SnHfO4 [P21/c], +1% uniaxial strain along [001]
functional: PBEsol
lowest ω_opt(Γ) (< 0 if imaginary): 88.44 cm-1
one-third of the trace of the high-frequency dielectric tensor: 4.595
long-wavelength index of refraction (isotropic average): 2.143

GaNO4 [P3221], on the lattice of AlNO4
functional: PBE
mean NN distance: 1.465 Å
average nearest-neighbor distance at the 4-coordinate Ga site: 1.886 Å

SnK4S4 [P-43m]
functional: HSE06@PBE
calculated energy band gap: 2.98 eV

HfNbSn2S8 [Cm]
functional: PBE+D3(BJ)
d_min(Hf–first shell): 2.528 Å
longest center-to-vertex distance in the Hf coordination polyhedron: 2.583 Å

Ge2SiN4 [Cc], -1.5% biaxial strain in the (001) plane
functional: PBEsol
longest center-to-vertex distance in the Si coordination polyhedron: 1.773 Å
strain perpendicular to the (001) plane: 0.954 %

GeAs2S2Te2 [R3m]
functional: LDA
formation energy per atom: -0.01 eV/atom

In5GaN4As2 [P31m]
functional: BLYP
formation energy per atom: 0.04 eV/atom

Ni3SeO6 [R3], -0.5% biaxial strain in the (10-10) plane
functional: PBEsol
remark: not the ground state
mean atomic volume: 9.5 Å3/atom

Hg3Se2Te [P-3m1]
functional: r²SCAN
remark: doubtful
formation energy per atom: -0.07 eV/atom

ordered GaP0.2As0.8 [R3m]
functional: PBE
remark: doubtful: it includes the strain energy of another functional's geometry
formation energy per atom: -0.34 eV/atom

rock salt CaS [Fm-3m], at 0.5 GPa
functional: PBE
electron effective mass: 0.42 m_0

R8 Si [R-3], +1% biaxial strain in the (0001) plane
functional: PBE
strain-induced change in total energy: 2.164 meV/atom
mean in-plane normal stress in the tension-positive convention: 1.891 GPa

MgGeO2 [P4mm]
functional: rev-vdW-DF2
remark: doubtful
harmonic average of the effective mass of holes over crystal directions: 1.571 m_0

Mn2PBr [R3m]
functional: rev-vdW-DF2
average vF: 2.033 10⁵ m/s
maximum local spin moment: 3.465 μB

rutile SnO2 [P42/mnm]
functional: LDA
mean atomic volume: 12.2 Å3/atom
measured: volume = 11.91 Å³/atom (diffraction)

defect chalcopyrite Al2HgTe4, at 4 GPa
functional: HSE06
calculated lowest direct bandgap: 2.074 eV

Sn4Si3C [Pm]
functional: PET-OMAD-S (machine-learned potential)
bulk elastic modulus: 59 GPa

InTi6Sb [P-6m2], at 7.5 GPa
functional: r²SCAN
density of states N(E) averaged over approximately EF ± 0.2 eV: 0.946 states/eV per atom

Bi5AsSe3Te3 [P3m1]
functional: SevenNet-0+D3(BJ) (machine-learned potential)
mean atomic volume: 30.1 Å3/atom

VHf6SiC4 [P-6m2]
functional: rSCAN
density of states N(E) averaged over approximately EF ± 0.4 eV: 0.448 states/eV per atom
spin polarization near EF: 11.62 %
maximum local spin moment: 1.804 μB

Al2InPAs2 [Imm2]
functional: HSE06@PBE
calculated lowest direct bandgap: 1.814 eV

SnIn6Au2 [P-3m1]
functional: SevenNet-0 (machine-learned potential)
mean atomic volume: 27.1 Å3/atom

ordered W0.25Mo0.75N [P2/m]
functional: r²SCAN
density of states N(E) averaged over approximately EF ± 0.2 eV: 0.422 states/eV per atom

NiCoHfSi2 [I-4m2], +2.4% biaxial strain in the (110) plane
functional: RPBE
density of states N(E) averaged over approximately EF ± 0.2 eV: 0.615 states/eV per atom
spin polarization near EF: 6.62 %
maximum local spin moment: 0.435 μB

ZnGeTe2 [R-3m]
functional: LDA
mean atomic volume: 23.7 Å3/atom

CdHgSTe [P3m1]
functional: PBE
a: 4.457 Å
unit cell dimension c: 7.287 Å
density ρ: 6.260 g/cm3
mean NN distance: 2.647 Å
d_min(Cd–first shell): 2.550 Å
longest center-to-vertex distance in the Cd coordination polyhedron: 2.804 Å

BiTiSn2O6 [Fm-3m]
functional: PBEsol
density ρ: 7.104 g/cm3
mean NN distance: 2.153 Å
a: 8.202 Å
average nearest-neighbor distance at the 12-coordinate Sn site: 2.902 Å

Hf5Ta [P-62m], on the lattice of ScHf5
functional: LDA
calculated energy band gap: 0.00 eV

AlAg2Co [P3m1]
functional: LDA (VWN)
density of states N(E) averaged over approximately EF ± 0.2 eV: 0.673 states/eV per atom
average vF: 3.846 10⁵ m/s
spin polarization near EF: -33.85 %

AuRb2SbI6 [P4/mmm]
functional: MACE-MPA-0 (machine-learned potential)
bulk elastic modulus: 16 GPa

theta-Ni2Si [P63/mmc]
functional: revTPSS
density of states N(E) averaged over approximately EF ± 0.2 eV: 0.570 states/eV per atom

Zn2AsBr [R3m]
functional: r²SCAN
formation energy per atom: -0.50 eV/atom